| Crystal | Symmetry | Case | observed | Theory | Calculated smallest direct gap [eV] |
|---|---|---|---|---|---|
| NaMgRhH6 | F-43m | - | - | HSE | 5.039 |
| lithium zinc nitride | F-43m | - | band gap = 1.91 eV (at an unstated temperature) | GW (G0W0 from PBE) | 1.430 |
| V<sub>2</sub>ScLuO<sub>8</sub> | I-4m2 | - | - | r²SCAN | 3.149 |
| bcc SF6 | Im-3m | at 8 GPa | - | HISS | 11.11 |
| Mg<sub>5</sub>AsP<sub>7</sub> | Cm | - | - | HSE | 1.229 |
| TlCd<sub>2</sub>AgSe<sub>4</sub> | I-42m | - | - | HSE | 0.681 |
| AlLaCO | R-3m | - | - | r²SCAN | 0.610 |
| CdAgLaP<sub>2</sub> | P3m1 | using the LaAgCdAs<sub>2</sub> cell parameters | - | HSE | 1.340 |